Calculations on Cr3 N7 Nb4 (space group R-3m) (at 6 GPa) with PET-OMat-S (machine-learned potential) yield an average volume per atom of 9.9 Å3/atom. Calculations on O3 Sb2 (space group P2$_{1}$/c) with optB88-vdW (remark: doubtful: it relaxed to a cell whose proportions differ from the given one's by over 8%) yield an average volume per atom of 17.1 Å3/atom. In experiments on O3 Sb2 (Fd-3m), the volume is 17.34 Å³/atom (diffraction). Calculations on H3 Pu1 (space group P6$_{3}$/mmc) with SevenNet-l3i5 (machine-learned potential) yield an average volume per atom of 10.0 Å3/atom. Calculations on Mn1 Nb1 Ni2 (space group I4/mmm) with PBEsol yield an average volume per atom of 12.2 Å3/atom. With r²SCAN, we obtain for La3Cu (space group Cmcm) an average volume per atom of 30.6 Å3/atom. With PBEsol, we obtain for As1 Cu1 F1 Sr1 (space group P4/nmm) an average volume per atom of 17.6 Å3/atom. With r²SCAN, we obtain for Ir1 Te3 Y4 (space group Cmmm) an average volume per atom of 28.7 Å3/atom. With PBEsol, we obtain for O1 Sc3 (space group P6$_{3}$22) (+1.5% biaxial strain parallel to (0001)) an average volume per atom of 17.6 Å3/atom. With vdW-DF2, we obtain for In4 Mn4 Nb3 Ta5 (space group I4mm) (at 7.5 GPa) an average volume per atom of 17.5 Å3/atom. With rVV10, we obtain for CoSi4O10 (space group P4/ncc) an average volume per atom of 13.2 Å3/atom. With PBEsol, we obtain for AlN (space group Fm-3m) an average volume per atom of 8.3 Å3/atom. As measured, AlN (P63mc) has a volume of 10.43 Å³/atom (diffraction). Calculations on Au1 Pd4 (space group R-3m) with HSE06 yield an average volume per atom of 15.4 Å3/atom.